Simulation summary

1. SrGa2Al6 (P4/mmm), Ge substituting for Al (site 2 of 3), 1 in 24: DFT (r2SCAN) cell length a 4.149 Å, length of lattice vector c 9.800 Å, doped-site bond distance d$_{avg}$, averaged over the 12 nearest neighbours 2.908 Å, ΔV$_{atom}$/V$_{atom}$ 0.261 %
2. SrPbTeO6 (P312), neutral H interstitial, 27-atom cell, from the pure elements: GAM formation energy -0.3 eV
3. ordered CdS$_{0.75}$Te$_{0.25}$ (R3m, No. 160), substitutional arsenic impurity at the sulfur site (AsS) (site 2 of 3), 1 in 12: SOGGA11 (remark: doubtful: the moment doesn't fit the electron count, so bands are partly filled on this k-mesh) total spin moment m$_{s}$ of the cell 0.528 μB, maximum spin magnetic moment on a single atom 0.060 μB
4. Ba$_{2}$Ag$_{3}$ZnAl$_{4}$ (P$\bar{4}$m2, No. 115), neutral zinc-on-aluminum antisite defect (ZnAl) (site 2 of 3), 40-atom cell, from the pure elements: DFT (r2SCAN) formation energy 0.2 eV
5. In$_{2}$AlNP$_{2}$ (Imm2, No. 44), (1 0 0) face, 9.4 Å film: DFT (LDA) calculated VBM–CBM gap 0.7 eV
6. ordered Mg$_{0.25}$Zn$_{0.75}$S (Cm, No. 8), substitutional mercury impurity at the zinc site (HgZn) (site 1 of 3), 1 in 12: hybrid DFT (HSE06) calculated maximum gap around the Fermi energy 3.136 eV, calculated energy separation between the highest filled and lowest empty states 3.136 eV [experiment: Mg0.25Zn0.75S (alloy, P63mc): band gap = 3.95 eV (film, 300 K, optical transmission)]
7. CrAlF$_{6}$ (R$\bar{3}$, No. 148), neutral copper interstitial ($\mathrm{Cu_{i}}$), 32-atom cell: hybrid DFT (HSE06) calculated maximum gap around the Fermi energy 2.605 eV, calculated energy separation between the highest filled and lowest empty states 0.000 eV, total spin moment m$_{s}$ of the cell 13 μB, maximum spin magnetic moment on a single atom 2.828 μB
8. Cs$_{3}$RhF$_{6}$ (R$\bar{3}$, No. 148), neutral cesium vacancy (VCs) (site 1 of 2), 30-atom cell: DFT-PBEsol total spin moment m$_{s}$ of the cell 1 μB, maximum spin magnetic moment on a single atom 0.254 μB
9. Cs6Li6Fe6AsS11 (P1): DFT (r2SCAN) cell length a 8.148 Å, lattice parameter b 9.630 Å, length of lattice vector c 9.665 Å
10. distrontium stannate (Cmce, No. 64), substitutional indium impurity at the tin site (InSn), 1 in 4: DFT (r2SCAN) calculated maximum gap around the Fermi energy 3.527 eV, calculated energy separation between the highest filled and lowest empty states 0.000 eV [experiment: undoped Sr2SnO4 (Cmce): optical gap = 4.6 eV (roughly, at an unstated temperature, by optical absorption)]
11. HfNiP (Pnma, No. 62), (0 1 0) face, 7.3 Å film: rev-vdW-DF2 WF 4.4 eV
12. lithium metagermanate (Imm2, No. 44): PBEsol0 calculated VBM–CBM gap 5.4 eV [experiment: Li2GeO3 (phase not stated): optical gap = 6.0 eV (approximate value, photoluminescence)]
13. SrCu4Sn2 (I4/mcm), (101) surface, 14.0 Å film: r2SCAN+SOC WF 3.8 eV
14. ordered Mg$_{0.625}$Zn$_{0.375}$ (C2/m, No. 12), substitutional tin impurity at the zinc site (SnZn) (next to 8 Mg and 4 Zn), 1 in 12: optB88-vdW DOS within ~0.4 eV of E$_{F}$ 0.330 states/eV per atom
15. C15 ytterbium dialuminide, substitutional cadmium impurity at the aluminum site (CdAl), 1 in 16: DFT (r2SCAN) (remark: doubtful) ΔE$_{sub}$ 0.5 eV
16. HgZn$_{5}$Se$_{6}$ (P1, No. 1), neutral mercury-on-zinc antisite defect (HgZn) (site 1 of 5), 24-atom cell: DFT (r2SCAN) mean outward relaxation of the nearest neighbours around the defect 0.158 Å, displacement d$_{max}$ of the most displaced host atom 0.204 Å